- trigonal CrSe2 in P-3m1, double counting: fixed, kelvin: 600: r2SCAN+DMFT at 600 K with a fixed double counting magnetic-ion share of the DMFT DOS at the gap edge where that share is smaller (0 if gapless or if a wide band sets the gap) 0.00 %
- wurtzite-derived MgGeN2, (210) face: r2SCAN+rVV10 surface energy σ 2.2 J/m2
- tetragonal Sr2CuCrO3S in P4/nmm: DFT (r2SCAN) elastic shear modulus 62 GPa, modulus of elasticity in tension 156 GPa
- Ca2BiInO6 in R3: AFQMC on cohesion (against r2SCAN) cohesive energy correction ΔE_coh from AFQMC -0.07 eV/atom
- triclinic CaAsP2 in P-1: DFT (r2SCAN) elastic shear modulus 31 GPa, modulus of elasticity in tension 77 GPa
- tetragonal Ta5GaB2 in I4/mcm: DFT (r2SCAN) volumetric mass density 14.51 g/cm³, energy relative to the most stable decomposition products 19 meV per atom, E_coh per atom 7.40 eV/atom, Fermi-level density of states 0.41 per eV per atom
- cubic Rb3SeF in Pm-3m: hybrid DFT (HSE06) calculated minimum direct energy gap 3.03 eV
- orthorhombic Fe3Ni3Pt2 in Pmmm: r2SCAN+DMFT at 600 K with a fixed double counting, paramagnetic band gap of the paramagnetic state from DMFT 0.0 eV, largest instantaneous local magnetic moment along one axis from DMFT 2.75 μB, local magnetic moment at long times in dynamical mean-field theory 2.49 μB
- tetragonal Rh3Ge in I4/mcm: DFT (r2SCAN) magnetic moment per atom 0.0 μ_B/atom
- B20 NiSi: the RPA on the volume (on r2SCAN's orbitals) V_0 (RPA) 11.40 Å^3/atom [experiment: NiSi (Pnma): volume 12.10 Å³/atom (diffraction)]
- rhombohedral BaMo6S8 in R-3: DFT-PBEsol magnetic moment per atom 0.0 μ_B/atom
- Sc3PtAl3Si2 in P-62m: DFT (r2SCAN) magnetic moment per atom 0.0 μ_B/atom